tungsten molybdenum oxide (W3MoO12) [Pmm2, No. 25], under uniaxial strain of -3% in the [010] direction by HSE06 hybrid DFT -> calculated band gap 1.44 eV
titanium tantalum carbide (TiTaC2) [Pmmn, No. 59], +3% shear deformation between [001] and [100] by r2SCAN meta-GGA -> lowest q = 0 optical phonon frequency ν_opt (minus sign if imaginary) 115.9 cm^-1
ScInN2 [R-3m] by WC -> calculated band gap 1.84 eV
cadmium zinc tin oxide (CdZnSn2O6) [R3, No. 146], +1% biaxial strain parallel to (0001), zero out-of-plane strain by DFT (PBE) -> CBM effective mass 0.15 m_0
GaInN2 [P3m1] by GLLB-SC -> calculated band gap 1.05 eV; vs experiment: In0.5Ga0.5N (alloy, wurtzite, P63mc): band gap = 1.75 eV (film, 295 K, optical absorption)
zinc tin bromide (ZnSnBr6), two-dimensional (2D) nanosheet, isotropic in-plane strain of +2% by RPBE+D3 -> E_strain 3.457 meV atom⁻¹, average in-plane stress (tensile positive) 0.597 N/m
cadmium zinc oxide (CdZn3O4) [I-42m, No. 121] by r2SCAN meta-GGA -> volume per atom 12.9 Å3/atom
hafnium zirconium niobium nitride (Hf2ZrNb2N5) [Immm, No. 71], +2.25% biaxial strain parallel to (001) by DFT (PBEsol) -> longest N bond length in the first coordination shell 2.277 angstrom, out-of-plane strain normal to (001) -1.813 %